Calculated properties

Crystal  Symmetry  Method  Remark  Result  experiment
Ag3Bi4O12  Im-3  r²SCAN  -  position of the reflectivity dip 550 nm; reflectivity at the dip wavelength 24 %  -
Cs2U3RuO12  R-3m  r²SCAN  -  absolute value of eQV_zz/h at the ruthenium nucleus 93.7 MHz; frequency of the uppermost Ru NQR line 28.1 MHz  -
AgAl  R-3m  r²SCAN  -  ε″ (interband, 3 eV) 9.2; ε″ (interband, 5 eV) 2.5  -
Ca2Nb2O7  Cmc21  r²SCAN  -  calculated smallest direct band-gap energy Eg,dir 3.67 eV  -
Pd2MnSi  Cmcm  r²SCAN  -  ε″ (interband, 0.5 eV) 27; ε″ (interband, 0.75 eV) 29; ε″ (interband, 1 eV) 25; ε″ (interband, 1.25 eV) 24; ε″ (interband, 1.5 eV) 20; ε″ (interband, 2 eV) 18  -
C12H15O2S4Sb  P-1  r²SCAN+rVV10  -  formation energy -0.13 eV/atom  -
ScTaP2  R3m  r²SCAN  -  reflectance at 450 nm 40 %; reflectance at 550 nm 46 %; reflectance at 633 nm 50 %; reflectance at 650 nm 51 %  -
PtPb4  P4/nbm  r²SCAN  -  per-atom electron population of the occupied Pt(5d) states 9.1; mean energy of the filled platinum 5d states measured from the Fermi level -3.24 eV; per-atom electron population of the occupied Pb(6s) states 1.8; mean energy of the filled lead 6s states measured from the Fermi level -8.28 eV; per-atom electron population of the occupied Pb(6p) states 2.2; mean energy of the filled lead 6p states measured from the Fermi level -2.97 eV  -
TaW  C2/m  r²SCAN  metallic, and in good metals electrons carry most of the heat  B/G ratio 2.83; longitudinal sound velocity 4.56 km s⁻¹; vt 2.24 km s⁻¹; Debye-averaged speed of sound 2.51 km s⁻¹; Debye temperature 292 K; minimum phonon thermal conductivity 0.77 W/mK  -
C2H3N  Cmc21  r²SCAN+rVV10  -  cell volume per atom 9.4 Å³/atom  volume 10.74 Å³/atom (206 K, diffraction)
CH3O3PSn  P21/c  r²SCAN+rVV10  -  B/G ratio 1.53; longitudinal sound velocity 3.26 km s⁻¹; vt 1.93 km s⁻¹; Debye-averaged speed of sound 2.14 km s⁻¹; Debye temperature 276 K; minimum phonon thermal conductivity 0.74 W/mK  -
AgNbMoO6  P-31c  HSE06  -  calculated bandgap energy 2.01 eV  -